| compound | space group | system | functional | ionization energy [eV] | experiment |
|---|---|---|---|---|---|
| In<sub>2</sub>GaP<sub>2</sub>As (100) | #44 | 8.3-Å-thick slab | HSE06@PBE | 5.6 | - |
| ordered Cd<sub>0.5</sub>Zn<sub>0.5</sub>O (010) | #8 | 8.5-Å-thick slab | HSE06 | 6.7 | - |
| ordered In<sub>0.5</sub>Ga<sub>0.5</sub>S | - | nanosheet | HSEsol | 6.9 | - |
| Zn2SiO4 | Pbam | (010) surface, 14.0 Å film | r2SCAN | 5.8 | - |
| Pb<sub>2</sub>SnSe<sub>3</sub> (11-20) | #164 | 4.3-Å-thick slab | HSE06 | 5.0 | - |
| beta-NaAlO<sub>2</sub> (010) | - | 7.1-Å-thick slab | PBE | 5.7 | - |
| InSe | #160 | nanosheet, 3-layer-thick film | PBE+D3(BJ) | 5.5 | - |
| sphalerite-type ZnTe (110) | - | 12.7-Å-thick slab | LDA | 5.3 | ionisation energy 5.76 eV ((110) face) |
| Hg<sub>2</sub>ZnTe<sub>3</sub> (010) | #44 | 6.9-Å-thick slab | PBE | 5.0 | - |
| ScBS3 | I-4m2 | (100) surface, 6.8 Å film | PBEsol | 6.1 | - |
| GaSe | P-6m2 | sheet, 3 layers | PBE+D3(BJ) | 5.3 | GaSe (P-6m2): ionisation energy 5.4 eV (ultraviolet photoemission in ultrahigh vacuum) |
| Cs<sub>2</sub>SnBr<sub>2</sub>I<sub>4</sub> (110) | #44 | 19.8-Å-thick slab | PBEsol | 5.7 | - |